DFT results

TbIrGa₃ (space group Pnma, orthorhombic), (011)-oriented surface | r²SCAN | WF 3.75 eV
Zr4PtGa (space group P4/mcc) | r²SCAN | G 29 GPa | elastic modulus (E) 81 GPa
LaZn₂PN₄ (space group I-42m, tetragonal) | PBEsol ΔSCF, scaled to measurement | estimated lowest 4f→5d absorption energy of Ce³⁺ 2.96 eV
Fe6CoSi (space group P4/mmm) | r²SCAN+rVV10 | net magnetization 2.11 μ_B/atom
Cr₄OsGaC₂ (space group P-6m2, hexagonal) | GGA-PBEsol | G 161 GPa | elastic modulus (E) 402 GPa
Ta3Al2N (space group P4132), interstitial C | r²SCAN | volume change on inserting one C atom 10.4 Å^3 | ΔM_tot of the cell on adding one C atom 0.00 Bohr magnetons
Ba₄In₂Te₂S₅ (space group P4/mbm, tetragonal) | r²SCAN | calculated electronic band gap 2.42 eV
Tm₃ZnN (space group Pnma, orthorhombic) | r²SCAN | enthalpy of formation -1.04 eV atom⁻¹
Ti₂CN (space group P4/mmm, tetragonal), (110)-oriented surface | r²SCAN | WF 3.47 eV
MoSi2-type TaNi₂ | derived from r²SCAN, and from the RPA on the lowest face (on RPBE's orbitals, with r²SCAN's relaxation) | shear modulus × atomic spacing / surface energy (RPA) 7.9
Mg₂ZnSe₂S (space group Cmc2₁, orthorhombic) | the RPA on the rivals' mixture (on r²SCAN's orbitals) | energy relative to the competing phase assemblage in the random-phase approximation 41 meV/atom
BiGaTe (space group Pnma, orthorhombic) | r²SCAN+rVV10 | mean atomic volume 31.2 Å³ per atom
ScIn(PO₄)₂ (space group I-4m2, tetragonal) | the study of doping limits (r²SCAN, against HSE06's band edges) | n-type doping limit below the conduction band minimum 0.80 eV | lowest Fermi level attainable by p-type doping, referenced to the VBM 1.04 eV
Tc₄Fe₃Ga₂ (space group P-1, triclinic) | r²SCAN | mean atomic volume 13.3 Å³ per atom
ZnInGeAs3 (space group C2221), (310) surface | r²SCAN (remark: on (310), next to As and Ge) | H₂ dissociation barrier starting from the gas-phase molecule at the r2SCAN level 0.553 eV | r2SCAN activation energy for dissociation of adsorbed H₂ 0.60 eV | ETS for H₂ dissociation in r2SCAN 0.55 eV | adsorption energy ΔE_ads of H₂ dissociated into neighboring fragments, calculated with r2SCAN -0.84 eV
Ta₂MnAl₃ (space group R-3m, rhombohedral), compare: mixture | BEEF-vdW against the same mixture relaxed again | BEEF-vdW energy relative to the mixture of competing phases -18 meV/atom